| compound | case | functional | mean atomic volume [Å3/atom] | experiment |
|---|---|---|---|---|
| high cristobalite (SiO₂) | -2% biaxial strain in the (110) plane | non-SCC DFTB (tight binding) | 15.9 | unstrained SiO2 (Fd-3m): volume 15.04 Å³/atom (diffraction) |